When tetragonal TaW$_{2}$Mo$_{5}$ in P4$_{2}$/mmc, #131 is calculated with LAK, the theoretical E$_{g}$ is 0.00 eV.
When a (110)-oriented surface of tetragonal lithium metagallate (LiGaO$_{2}$) in I$\bar{4}$2d, #122 (4.7 Å film) is calculated with HSE06, the theoretical E$_{g}$ is 4.15 eV. When bulk LiGaO2 (Pna21) is measured, the band gap is 5.6 eV (powder, optical band gap).
We ran HSE06 on a sheet of Ag2TcI6 in R-3 (1 layer) and found that its theoretical E$_{g}$ is 0.00 eV.
We ran HISS on monoclinic RhIr$_{2}$Te$_{6}$ in C2/m, #12 and found that its theoretical E$_{g}$ is 0.00 eV.
We ran LDA (VWN) on tetragonal NaAg$_{2}$Cl$_{3}$ in I4/mmm, #139 and found that its theoretical E$_{g}$ is 1.09 eV.
We ran HSE12 on ZrSe2 in P63mc and found that its theoretical E$_{g}$ is 1.36 eV. As measured, ZrSe2 (P-3m1) has a band gap of 1.2 eV.
We ran PBEsol on a (001)-oriented surface of triclinic Ti$_{4}$Nb$_{2}$Mo in P$\bar{1}$, #2 (18.1 Å film) and found that its theoretical E$_{g}$ is 0.00 eV.
When a (110)-oriented surface of tetragonal ZrPd$_{4}$Zn$_{5}$ in P4/mmm, #123 (4.3 Å film) is calculated with PBEsol, the theoretical E$_{g}$ is 0.00 eV.